α-Si3N4 [P31c], +2.4% uniaxial strain along [11-20] by GGA-PBE (remark: doubtful) → mean electron mass 0.73 m_e; vs observed: Si3N4 (amorphous): electron mass 0.5 m_e (film, approximate value)
rock-salt BaS [Fm-3m] by PET-MAD-S 1.6 (machine-learned potential) → volume 33.1 Å³/atom; vs observed: volume 32.58 Å³/atom (diffraction)
ordered Hf0.25Ti0.75O2 [Cmmm] by HSE → calculated smallest direct gap 3.619 eV
Ag3In [P-6m2] by LDA (remark: doubtful: it includes the strain energy of another functional's geometry) → energy relative to the Cm structure 36.96 meV/atom